Computed values

hybrid DFT (HSE06) predicts that RbCuSb$_{2}$Se$_{4}$ [Cmcm] has an E$_{g}$ (HSE06) of 0.37 eV.
hybrid DFT (HSE06) gives monoclinic bismuth manganite [C2/c] an E$_{g}$ (HSE06) of 0.38 eV. Experiment gives it a band gap of 0.9 eV (monoclinic distorted perovskite, powder, soft X-ray emission and absorption).